Cu₂V₄O₁₁ [C2/m] by SevenNet-0+D3(BJ) (machine-learned potential) → lowest zone-centre optic mode frequency (negative when imaginary) -25.65 cm^-1
alpha-Sn by DFT (LDA) → mean atomic volume 34.4 Å^3/atom; vs expt.: volume 34.19 Å³/atom (diffraction)
VMoO₅, 2D sheet, ε_yy = +2%, other strain components zero, y in-plane and ⊥ shortest lattice vector by DFT (r2SCAN) (remark: doubtful) → maximum local spin moment 0.622 μB
Sb2CoFeO6 [R3] by DFT (PBEsol) (remark: doubtful: the gap is so narrow that the bands may be inverted) → hole effective mass m_h* harmonically averaged over directions 1.347 m0
Ge₂Si [P3m1], -2% [11-20] uniaxial strain by Tersoff (force field) → strain-induced change in total energy 3.908 meV atom⁻¹, uniaxial normal stress (compression negative) -2.854 GPa
rock-salt ScN, -1.5% (001) biaxial strain by DFT (PBEsol) (remark: without LO-TO splitting) → highest Γ-point phonon frequency 354 cm^-1; vs expt.: ScN (Fm-3m): highest zone-centre phonon 340.7 cm⁻¹ (film, spectroscopic ellipsometry)
CsLuC₂O₆ [C2/c], under 20 GPa pressure by MS2 → effective mass of electrons 1.46 m0
SbGa2P2As [Imm2] by DFT (PBE) → mean atomic volume 24.9 Å^3/atom
TiCo2Hg [Fm-3m] by DFT (PBEsol) (remark: without LO-TO splitting) → highest Γ-point phonon frequency 234 cm^-1
Fe₂W Laves phase, [0001], [1-100] shear strain component = +2.4% by EAM (force field) → strain-induced change in total energy 2.073 meV atom⁻¹, tangential stress 2.167 GPa
GeSi₅ [Imm2], +1% [001] uniaxial strain by GFN1-xTB (tight binding) → mean atomic volume 22.5 Å^3/atom
Pd₂Ni₂GeSi₃ [Pm], -0.75% [001] uniaxial strain by DFT (PBE) → density of states within about 0.2 eV of the Fermi energy 0.329 states/eV per atom, strain-induced change in total energy 0.235 meV atom⁻¹, uniaxial normal stress (compression negative) -0.832 GPa
Hf₃Co₃GeSi₂ [P-6] by DFT (LDA) → net magnetization 0.00 μ_B/atom
TiPdAlAs [Pmn2₁], +0.8% [010] uniaxial strain by DFT (PBE) → lattice parameter along the a axis 3.577 Å, unit-cell edge length b 5.871 Å, lattice constant c 6.529 Å, D_calc 6.205 g/cm^3, mean NN distance 2.551 Å, min. As–1NN distance 2.562 Å
Ba₂TiSnO₆ [Pmm2], +1.5% (001) biaxial strain by DFT (PBE) → computed E_g^dir 2.047 eV
NaSH [P2₁/m] by PBE+D3(BJ) → total energy with respect to the Pbcm structure -4.71 meV atom⁻¹